Computed values

formula & space group & case & method & remark & result & lab value \\
\hline
HfPtZn & P21/m & - & HSE & - & volume 17.2 Å³/atom & - \\
Y3IrPd2Al3 & P-62m & - & GGA-PBEsol & - & energy of formation -0.89 eV/atom & - \\
double perovskite Cs$_2$NaInBr$_6$ & - & - & r²SCAN & - & calculated smallest direct gap 2.453 eV & - \\
Ra$_2$LuBiO$_6$ & #225 & - & GGA-PBEsol & - & density 9.815 g/cm³; mean distance to the nearest neighbour 2.302 Å; lattice constant a 8.576 Å; mean distance from the Lu site to its 6 nearest neighbours 2.177 Å & - \\
delafossite AgAlO$_2$ & #166 & under 6 GPa & HSE & - & volume 10.7 Å³/atom & AgAlO2 (P63/mmc) at ambient pressure: volume 11.09 Å³/atom (diffraction) \\
MgMn2O3 & Immm & - & MACE-MPA-0 (machine-learned potential) & not the ground state & bulk modulus 155 GPa & - \\
CsIrTe$_2$ & #194 & - & r²SCAN & - & hole mass (harmonic mean over directions) 1.081 m_e & - \\
Cd$_3$Mn$_2$SeTe$_4$ & #119 & lattice fixed to that of Cd$_3$Zn$_2$SeTe$_4$ & r²SCAN & - & lowest optical phonon at the zone centre (negative if imaginary) 26.56 cm⁻¹ & - \\